CaAu4Cd2 (I4/mmm): calculated and measured properties

Lattice constant a: calculated: DFT-r2SCAN 7.152 Å | experiment: 7.107 Å (single crystal, single-crystal X-ray diffraction)
Lattice constant c: calculated: DFT-r2SCAN 5.557 Å | experiment: 5.502 Å (single crystal, single-crystal X-ray diffraction)